Computed values

MgTe (magnesium telluride) in F-43m, #216 by DFT (PBEsol) => average volume per atom 33 Å³ per atom; vs experimental value: MgTe (P63mc): volume 33.00 Å³/atom (diffraction)
TbMg6 in R-3m, #166, no spin by DFT (PBE) => average volume per atom 24 Å³ per atom
Cs3YH6 in P2_1/c, #14 by DFT (PBE) => average volume per atom 26 Å³ per atom
CsAgI3 in I4/mmm by r²SCAN+rVV10 => average volume per atom 39 Å³ per atom
Cs2In2ClF5 in I4mm, #107 by r²SCAN+rVV10 => average volume per atom 22 Å³ per atom
BaMg2Si2O7 in C2/c by HSE06 hybrid DFT => average volume per atom 13 Å³ per atom; vs experimental value: volume 13.19 Å³/atom (diffraction)
MnV4O5 in R-3m by r²SCAN+U => average volume per atom 10 Å³ per atom
NaCaSb in F-43m, #216 by r²SCAN+rVV10 => average volume per atom 33 Å³ per atom
CsTl3F4 in Pm, #6 by r2SCAN meta-GGA => average volume per atom 24 Å³ per atom
RbPbF3 (rubidium lead fluoride) in Pna2_1, #33 by r²SCAN+rVV10 => average volume per atom 20 Å³ per atom
K3BiBr6 in P2_1/c, #14 by r²SCAN+rVV10 => average volume per atom 35 Å³ per atom
ZrI (zirconium monoiodide) in P4/nmm, #129 by rev-vdW-DF2 => average volume per atom 31 Å³ per atom
ZnMoN2 in R3m by r2SCAN meta-GGA => average volume per atom 10 Å³ per atom
CsRbSr2Br6 in R32, #155 by r2SCAN meta-GGA => average volume per atom 41 Å³ per atom
Mo4PtB4 in P-4m2, #115 by DFT (PBE) => average volume per atom 11 Å³ per atom
Ruddlesden-Popper Sr3Hf2O7 in Cmc2_1, #36 by HSE06 hybrid DFT => average volume per atom 15 Å³ per atom
Bi2O2Se (bismuth oxyselenide) in I4/mmm, #139 by r2SCAN meta-GGA => average volume per atom 19 Å³ per atom; vs experimental value: volume 18.49 Å³/atom (diffraction)
double perovskite Ba2CaIrO6 by r2SCAN meta-GGA => average volume per atom 15 Å³ per atom; vs experimental value: volume 14.63 Å³/atom (298 K, diffraction)
CaPtO3 in R-3, #148 by r²SCAN+U => average volume per atom 13 Å³ per atom; vs experimental value: CaPtO3 (Cmcm): volume 11.40 Å³/atom (diffraction)
Rb2CrBr2Cl2 in Cmce, #64 by r²SCAN+rVV10 => average volume per atom 30 Å³ per atom
CsHg2AuI6 in P1, #1 by r²SCAN+rVV10 => average volume per atom 40 Å³ per atom
CsCrBr3 (cesium chromium tribromide) in P6_3/mmc, #194 by r²SCAN+rVV10 => average volume per atom 30 Å³ per atom; vs experimental value: CsCrBr3 (P63mc): volume 32.44 Å³/atom (diffraction)
LaReN2 in I-42d by DFT (PBE) => average volume per atom 15 Å³ per atom
PrBi2O4Cl in P4/mmm, #123 by r²SCAN+rVV10 => average volume per atom 17 Å³ per atom; vs experimental value: volume 17.28 Å³/atom (diffraction)
GeAs2Te4 in R3m, #160 by r²SCAN+rVV10 => average volume per atom 28 Å³ per atom
Ra2CuAlS4 in Fddd, #70 by HSE06 hybrid DFT => average volume per atom 26 Å³ per atom
LiFe6Sn2Ge4 in P6/mmm, #191 by r2SCAN meta-GGA => average volume per atom 15 Å³ per atom
Hf2Te3 in R-3, #148 by r²SCAN+rVV10 => average volume per atom 28 Å³ per atom
RbZn3As3 in Pm-3n, #223 by r²SCAN+rVV10 => average volume per atom 24 Å³ per atom
Li12Ba4La in Pmm2, #25 by r2SCAN meta-GGA => average volume per atom 33 Å³ per atom
TbCoGa in Pnma, #62 by DFT (PBE) => average volume per atom 18 Å³ per atom
Ra4CrSe5 in P4/nmm, #129 by r²SCAN+rVV10 => average volume per atom 35 Å³ per atom